First-principles data

* KLaTi2O6 (Pmm2), +1.2% [001] uniaxial strain: PET-OMAD-S (machine-learned potential) volume per atom 12.1 Å³ per atom
* Tb2V6MnAu (P4mm): PBE volume per atom 17.6 Å³ per atom
* Cu6S3SeTe2 (P3m1): PBE volume per atom 20.5 Å³ per atom
* MoSeTe (Pm), +1% [001] uniaxial strain: rev-vdW-DF2 volume per atom 23.2 Å³ per atom
* VIr5Ag2B2 (P4/mbm): PBE volume per atom 13.5 Å³ per atom
* Nb: AM05 volume per atom 17.7 Å³ per atom [observed: volume 17.98 Å³/atom (diffraction)]
* CuBiO2 (R-3m): PBE volume per atom 13.6 Å³ per atom
* Ca3In2As4 (Pnnm), biaxially strained by -1.5% in the (010) plane: PBEsol volume per atom 24.6 Å³ per atom